Calculated properties

We ran HSE on Cd4ZnTe5 [R3m, #160] and found that its calculated band gap Eg is 1.51 eV. Experimentally, Cd0.8Zn0.2Te (alloy, F-43m) has an optical gap of 1.57 eV (300 K, transmission cut-on energy, optical transmission).

When BaPt2O6 [P-31m, #162] is calculated with r²SCAN, the modulus of elasticity in shear is 34 GPa and the elastic modulus is 91 GPa.

We ran r²SCAN on Tm4NiHg [F-43m, #216] (remark: 4f moments left out) and found that its net magnetic moment μ is 0.00 μ_B/atom.

When TiV2O4 [Cmmm] is calculated with r2SCAN+U, the bulk modulus B is 127 GPa.

We ran r2SCAN+U on Cd2Pt3O8 [C2/m, #12] and found that its net magnetic moment μ is 0.00 μ_B/atom.

When CaCoZr(PO4)3 [R3c, #161] is calculated with Boltzmann equation in r2SCAN+U, the relative contribution of phonon coherences to the lattice thermal conductivity at 300 K (BTE, r2SCAN+U) is 49.08 % and the mean relative phonon linewidth at 300 K (BTE, r2SCAN+U) is 5.17 %.

When Sr4As2O [I4/mmm, #139] is calculated with an optimally tuned hybrid (PBE-based), the optimally tuned αSR is 30.9 % and the spread of the WF selected for tuning is 3.49 Å².

We ran HSE on GeSiO4 [I-4, #82] and found that its calculated min. direct gap is 6.87 eV and its calculated Eg^SOC is 6.80 eV.

We ran r2SCAN, for the best-conducting or the mean polarisation on C14 Laves phase ScTc2 [P6_3/mmc, #194] and found that its lowest plasmon energy ħω_p (highest-conductivity or averaged polarization) is 10.32 eV.

When the (11-20) face of MgCd4Se5 [P3m1, #156] is calculated with r²SCAN, the E_surf is 0.36 J/m².

When Rb3TlBe2F8 [P-3m1] is calculated with r2SCAN0, of the electrons alone, at long wavelengths, the double refraction is 0.002 and the refractive index is 1.434.

When PrZnSbO [P4/nmm] is calculated with r²SCAN (remark: 4f moments left out), the net magnetic moment μ is 0.00 μ_B/atom.

When Sr2Cd6In [Cmcm] is calculated with r²SCAN, the frequency of the lowest-lying optical mode is 27 cm-1, the highest Γ-point phonon frequency without LO–TO splitting is 167 cm-1 and the Sr vibrational wavenumber (in phase with its own images) is 105.4 cm-1.

We ran r2SCAN+rVV10 on AgBi2Se3Cl [P2_1/m, #11] and found that its mean atomic volume is 25.4 Å^3/atom. In experiments on AgBi2Se3Cl (P21/m), the volume is 25.25 Å³/atom (diffraction).

When Y3Se2S2 [C2/m, #12] is calculated with linear response in r2SCAN, the dimensionless e-ph coupling constant is 0.26.

We ran r²SCAN on the (101) surface of MnFe2Co3 [P4/mmm] and found that its E_surf is 2.78 J/m².